Calculated properties

Cs2PtTe2 (space group C2/m) was studied in r2SCAN+rVV10, where its calculated smallest direct gap equals 1.70 eV. TlGaO3 (space group Pna21) was studied in HSE06, where its calculated smallest direct gap equals 1.68 eV, its calculated Eg^SOC equals 1.61 eV, its mass per unit volume equals 8.10 g/cm3 and its signed distance to the hull of all other phases (positive above) equals 53 meV/atom. Within r2SCAN, ordered PdGa0.25Al0.75 (space group R3) is found to have a volume per atom of 14 Å³ per atom. The (11-1) surface of LaCuS2 (space group P21/c) was studied in r2SCAN, where its ionization potential (IP) equals 4.9 eV. Fe2GeAs (space group P21/c) was studied in r2SCAN, where its G equals 78 GPa and its E equals 192 GPa. Within r2SCAN, DyGaO3 (space group Ia-3) is found to have an enthalpy of formation of -3.0 eV atom⁻¹. Within RPBE, KEuCo4P4 (010) (space group Cmmm) is found to have an adsorption energy of atomic nitrogen at the GGA-RPBE level of -0.50 eV. Within r2SCAN+U, ThPa3NbV4Si3O28 (space group P1) is found to have a magnetic moment of 0.0 μB/atom. BaAlSi (0001) (space group P-6m2) was studied in r2SCAN, where its surface formation energy equals 0.9 J/m². Sr7Pd8AuF48 (space group P-1) was studied in HSE06, where its calculated band gap Eg equals 2.5 eV. Within r2SCAN, Y3Ag2In (space group P-3m1) is found to have a volume per atom of 25 Å³ per atom. Zr4NiPd11 (space group Amm2) was studied in r2SCAN, where its mass per unit volume equals 10.50 g/cm3, its signed distance to the hull of all other phases (positive above) equals 14 meV/atom, its cohesive energy (E_coh) equals 5.33 eV atom⁻¹ and its density of states at the Fermi level equals 0.19 per eV per atom. Within r2SCAN, Mg38HgS39 (001) (space group P4) is found to have a surface formation energy of 0.5 J/m². Within r2SCAN, Y2WO6 (space group C2/c) is found to have a calculated band gap Eg of 3.0 eV. BaSrTiO4 (space group P4/nmm) was studied in r2SCAN, where its enthalpy of formation equals -3.3 eV atom⁻¹. Experiment gives BaSrTiO4 (phase not stated) a formation enthalpy of -2276.1 kJ/mol. Within r2SCAN+rVV10, CsNb3Ge5 (space group P6/mmm) is found to have a magnetic moment of 0.0 μB/atom. cubic Cs3Sb (110) was studied in HSE06, as a correction to r2SCAN+rVV10, where its E_vac − E_VBM (HSE06) equals 2.10 eV and its EA (HSE06, most stable surface) equals 0.51 eV. As measured, Cs3Sb (Fm-3m) has an electron affinity of 0.45 eV (film, model fit to photoemission yield). As measured, Cs3Sb (phase not stated) has an ionisation energy of 2.05 eV (intrinsic photoelectric threshold). ZnBeO2 (space group Pna21) was studied in HSE06, where its calculated band gap Eg equals 4.8 eV. MnFe2NiAl4 (space group R-3m) was studied in r2SCAN, where its magnetic moment equals 0.0 μB/atom. Y23Fe8SbO48 (space group P1) was studied in r2SCAN+U (remark: the magnetic order is undecided), where its maximum magnetic moment on an individual atom equals 3.74 Bohr magnetons, its magnetization equals 0.44 T and its FM stabilisation energy against the most favourable competing order equals 0.0 meV per magnetic atom. As4S4 (010) (space group C2/c) was studied in r2SCAN+rVV10, where its surface formation energy equals 0.2 J/m². Within r2SCAN, TlLa4AlTiTa4O20 (space group P21) is found to have a volume per atom of 14 Å³ per atom. Within r2SCAN+U ΔSCF, scaled to measurement, La12OCl34 (space group Pm) (site: La5) is found to have an energy of the first 4f→5d absorption band of Ce³⁺ of 3.52 eV and a Ce³⁺ 5d–4f emission energy of 3.40 eV. Within r2SCAN, NiGaSb (space group R-3m) is found to have a G of 30 GPa and an E of 81 GPa.